orthorhombic Al2AgPd6 (Fmmm) / HSE12s / calculated energy gap 0.00 eV
Nb2O5 (P-1) / HSE06+D3 / calculated energy gap 4.21 eV [observed: Nb2O5 (phase not stated): band gap = 3.4 eV (n-type)]
orthorhombic AlGaCu2Se4 (Aem2), +3.6% equibiaxial strain in (001), other strain components zero / DFT-PBEsol / calculated energy gap 0.00 eV [observed: unstrained CuAl0.5Ga0.5Se2 (alloy): band gap = 2.21 eV (single crystal, 10 K, from A exciton series, wavelength-modulated reflectivity)]
C10H8Br2F2Sb2Pt (P-1) / HSE06+D3 / calculated energy gap 0.96 eV
R-phase TiNi (P-3) / MS-PBEl / calculated energy gap 0.00 eV [observed: TiNi (austenite, Pm-3m): band gap = 0 eV (metallic, no gap)]
tetragonal V2Zr2SiGe (I4mm) / DFT-HSE06 / calculated energy gap 0.00 eV
monoclinic Al2Ge2TeSe (P2/m) / DFT-HSE06 / calculated energy gap 1.52 eV
La2TiN2Se2 (I4/mmm) / revTPSS / calculated energy gap 0.30 eV
CaInAsS (R3m) / B1WC / calculated energy gap 1.35 eV
trigonal CuNi (P3m1) / DFT (LDA) / calculated energy gap 0.00 eV
cubic Zn2AgHf (Fm-3m) / N12-SX / calculated energy gap 0.00 eV
trigonal Sn8SiC7 (P3m1), under an applied pressure of 2 GPa / DFT (LDA) / calculated energy gap 0.00 eV
cubic Sc3Te4 (I-43d) / DFT-HSE06 / calculated energy gap 0.00 eV
Fe2Co2Pd4As3P (Fmm2), +3.6% shear strain between [010] and [001] / DFT-r2SCAN / calculated energy gap 0.00 eV
C10H4Cl4N2O2 (C2/c) / vdW-DF-cx / calculated energy gap 2.68 eV
Tl2TaSCl5 (I4mm) / DD-RSH-CAM / calculated energy gap 4.14 eV
orthorhombic Hg2ZnPb3Te6 (Cmmm) / DFT (LDA) / calculated energy gap 0.00 eV
trigonal Cs6OTe2 (P-3m1), under an applied pressure of 0.5 GPa / DFT-HSE06 / calculated energy gap 2.68 eV
orthorhombic VTiB2 (Pmc2_1), under an applied pressure of 15 GPa / BEEF-vdW / calculated energy gap 0.00 eV
rhombohedral Pd2TiZrSi2 (R3m) / r2SCAN+rVV10 / calculated energy gap 0.86 eV
rhombohedral MgCaLi2F6 (R3) / DFT-HSE06 / calculated energy gap 9.70 eV
monoclinic In2Cu2Te3S (C2), [001] axis strained uniaxially by +2.4% / DFT-HSE06 / calculated energy gap 1.01 eV
monoclinic In2Au6Ge (C2/m) / DFT-HSE06 / calculated energy gap 0.00 eV
4H-SnS2 (P63mc), at 2 GPa / r2SCAN+rVV10 / calculated energy gap 1.32 eV [observed: SnS2 (4-layer polytype, P63mc) at ambient pressure: band gap = 2.22 eV (optical absorption)]
monoclinic SrGe5Te6 (C2/m), lattice parameters set to SrSn5Te6 values / r2SCANh / calculated energy gap 1.29 eV
orthorhombic Al5CuFeLa (Imm2), strained +6.75% in shear between [001] and [010] / PBEsol+DMFT / calculated energy gap 0.00 eV
Ruddlesden-Popper distrontium titanate (I4/mmm), strained +4.5% in shear between [110] and [001] / DFT-HSE06 / calculated energy gap 3.53 eV [observed: unstrained Sr2TiO4 (I4/mmm): band gap = 3.5 eV (powder, UV-Vis against BaSO4)]
trigonal Ga2B2As3Sb (P3m1) / DFT-PBEsol / calculated energy gap 0.00 eV
orthorhombic Cd2Mg2TeSe3 (Fmm2) / DFT-PBEsol / calculated energy gap 1.32 eV
Ga4B3As7 (R3m), -1% biaxial strain in the (0001) plane / GW (G₀W₀@r2SCAN) / calculated energy gap 1.00 eV
V5TaSiC3 (P3m1) / DFT-r2SCAN / calculated energy gap 0.00 eV
NaNbS2 (P-6m2), -1% biaxial strain in the (0001) plane / LDA+SOC / calculated energy gap 0.43 eV